Computed values

Calculations on NaLuO2 (I41/amd) with HSE06 yield a calculated bandgap of 5.73 eV.
With PBEsol, we obtain for Au2Ga2Se3Te (C2) a calculated bandgap of 0.20 eV.
Calculations on yttrium sulfide fluoride (Pnma) with r²SCAN yield a calculated bandgap of 3.54 eV.
Calculations on SrZn2GeSi (I4mm) with HSE06 yield a calculated bandgap of 0.00 eV.
Calculations on ZrCu5Sb (P4/mmm) with HSE06 yield a calculated bandgap of 0.00 eV.
Calculations on MgI2 (P63mc) with r2SCAN+D4 yield a calculated bandgap of 4.02 eV.
Calculations on LiSb3O4Cl2 (Amm2) (biaxially strained by +2% in the (100) plane) with HSE06 yield a calculated bandgap of 2.92 eV.
Calculations on Zr2Ru3GeSi3 (Amm2) with HSE06 yield a calculated bandgap of 0.00 eV.
With vdW-DF-cx, we obtain for PtSeTe (P-3m1) (ε_[1-100] = -0.75%, uniaxial) a calculated bandgap of 0.00 eV.
Calculations on CdZnGeSe4 (I-4) (ε_[100] = -2.4%, uniaxial) with optB88-vdW yield a calculated bandgap of 0.82 eV.
With LDA, we obtain for Be4Zn2S3Se3 (P3m1) a calculated bandgap of 2.04 eV.
With WC, we obtain for In5Ga2P5As2 (R3m) (pressure: 2 GPa) a calculated bandgap of 0.22 eV.
Calculations on RbTlPdF3Br (Pm) (biaxially strained by +1% in the (001) plane) with HSE06 yield a calculated bandgap of 2.97 eV.
With HSE06, we obtain for double perovskite Ba2ScSbO6 a calculated bandgap of 5.38 eV. In experiments on it, the band gap is 4.2 eV (powder, diffuse reflectance).
With HSE06, we obtain for HfZr2Ti3Nb3Pd3 (Cmm2) a calculated bandgap of 0.00 eV.
Calculations on AgCd2InS4 (I-42m) (cell parameters taken from AgZn2InS4) with HSE06 yield a calculated bandgap of 2.04 eV.
With B3PW91, we obtain for K2MgSnTe4 (I-42m) a calculated bandgap of 2.13 eV.
Calculations on CdBe3S3Se (Pmm2) with HSE06 yield a calculated bandgap of 3.55 eV.
With HSE06, we obtain for ZrMoSi (P-62m) a calculated bandgap of 0.00 eV.
Calculations on Pd2CuSn4 (R-3m) (pressure: 4 GPa) with LDA yield a calculated bandgap of 0.00 eV.
Calculations on Fe2BiSbO8 (Immm) with PBEsol+U+SOC (remark: not the ground state) yield a calculated bandgap of 0.26 eV.
Calculations on ZnCP2 (R-3m) with HSE06 yield a calculated bandgap of 0.00 eV.
Calculations on CdGa4P4S (R3m) with HSE06 yield a calculated bandgap of 2.38 eV.
Calculations on RbNa2CuS2 (I4/mmm) with HSE06 yield a calculated bandgap of 3.02 eV.
With HSE06, we obtain for BaPBiO6 (P312) (cell parameters taken from BaVBiO6) a calculated bandgap of 2.23 eV.
Calculations on ordered Cd0.8Zn0.2S (I-4m2) with revTPSS yield a calculated bandgap of 1.31 eV.
With evGW0@r2SCAN, we obtain for half-Heusler HfCoBi a calculated bandgap of 0.78 eV.
Calculations on MgCd2ZnSO3 (Pm) with HSE06 yield a calculated bandgap of 1.70 eV.
With HSEsol, we obtain for BaMnSO (P21/m) a calculated bandgap of 3.05 eV.
Calculations on NaBa4CuC2O10 (I-42m) (pressure: 6 GPa) with PBEsol+DMFT yield a calculated bandgap of 2.03 eV.
Calculations on half-Heusler YNiSb with HSE06 yield a calculated bandgap of 0.46 eV.
Calculations on In2Se (P-3m1) (-0.5% biaxial strain in the (11-20) plane) with HSE06 yield a calculated bandgap of 0.00 eV.